Calculated properties

Al4MgRh5 (space group P4/mmm, no. 123)
functional: HSE06
N(E) within ~0.2 eV of E_F: 0.126 states/eV per atom

L21 GaCo2Zr, +2% biaxial strain in the (001) plane, other dimensions held
functional: r2SCAN
calculated E_g: 0.0 eV

GaNiPdHf (space group F-43m, no. 216)
functional: WC
remark: doubtful: it includes the strain energy of another functional's geometry
enthalpy of formation: -0.6 eV per atom

HfZr5N5 (space group C2/m)
functional: PET-OMAD-S (machine-learned potential)
volume: 13 Å^3/atom

CrTiHf2N4 (space group Pmm2, no. 25), +1.6% biaxial strain in the (100) plane
functional: HSE06
maximum site-projected spin moment: 3.106 Bohr magnetons

Rh5Al3 (space group Cmmm), on the lattice of Pd5Al3
functional: r2SCAN
N(E) within ~0.2 eV of E_F: 0.751 states/eV per atom

InGa2ScN4 (space group Pmm2, no. 25)
functional: RPA@r²SCAN
enthalpy of formation: -0.7 eV per atom

Ba5Ga5Al (space group P-6m2)
functional: r2SCAN
volume: 32 Å^3/atom

Al3Ni3Co2 (space group Amm2, no. 38), at 2.5 GPa
functional: BEEF-vdW
magnetic moment per atom: 0.2 μ_B/atom

Ru2Ge (space group P-62m, no. 189)
functional: HSE06
lowest optical-branch frequency at the BZ center (negative for an imaginary mode): 65.28 cm^-1

copper gallium disulfide (space group R3m, no. 160)
functional: PBEsol
N(E) within ~0.4 eV of E_F: 0.148 states/eV per atom
E − E(P-4m2 ordering): 74.09 meV/atom

iron(II) selenide (space group P6_3/mmc, no. 194)
functional: MACE-MPA-0 (machine-learned potential)
volume: 16 Å^3/atom
observed: volume = 17.06 Å³/atom (diffraction)

La3Au2Ga2 (space group C2/m)
functional: optPBE-vdW
remark: doubtful: it includes the strain energy of another functional's geometry
enthalpy of formation: -0.7 eV per atom

Sb4MnSe8 (space group R-3m, no. 166), +2.4% biaxial strain in the (0001) plane, other dimensions held
functional: r2SCAN
calculated E_g: 0.0 eV

AuAgLa2O4 (space group P-1, no. 2), -1% uniaxial strain along [010]
functional: HSE06
effective mass of electrons: 0.60 m0

PbPd5As (space group P4/mmm, no. 123)
functional: HSEsol
N(E) within ~0.2 eV of E_F: 0.298 states/eV per atom

4H hexagonal elemental silver, +4.5% shear strain between [1-100] and [11-20]
functional: EAM (force field)
strain energy per atom: 2.907 meV/atom
σ_shear: 1.214 GPa

BaBi2Al2O7 (space group R32), -1% uniaxial strain along [0001]
functional: HSE06
calculated E_g: 4.6 eV

Zn3Mg3Se5Te (space group P3m1, no. 156), on the lattice of Cd3Zn3Se5Te
functional: SCAN0
calculated smallest valence-to-conduction band gap at the same k-point: 2.551 eV
optical transition energy (median): 7.257 eV

Co4NbTa (space group P-3m1, no. 164), P-3m1 order with 62% unlike pairs
functional: PBEsol
calculated E_g: 0.0 eV

Cu6SbSn (space group P-6m2, no. 187)
functional: r2SCAN
mass per unit volume: 9.044 g/cm^3
average nearest-neighbour interatomic distance: 2.611 angstrom
unit-cell parameter a: 5.561 angstrom
c: 4.262 angstrom
mean Sb-site bond distance (CN = 12): 2.767 angstrom

W2HfN (space group P4/nmm, no. 129), on the lattice of HfTa2N
functional: r2SCAN
N(E) within ~0.2 eV of E_F: 0.500 states/eV per atom
Hill-averaged shear modulus G_H: 108.3 GPa
Young's modulus (Voigt–Reuss–Hill average): 275.4 GPa
elastic modulus C11: 358.4 GPa
elastic modulus C12: 112.4 GPa
elastic modulus C13: 125.2 GPa

TaFeTe3 (space group P2_1/m, no. 11), spins ferromagnetic
functional: r²SCAN+D3(BJ)
remark: doubtful: it includes the strain energy of another functional's geometry
enthalpy of formation: -0.3 eV per atom

LiSb3O4F2 (space group Amm2)
functional: PBEsol
remark: doubtful: two programs disagree under PBEsol
effective mass of electrons: 0.50 m0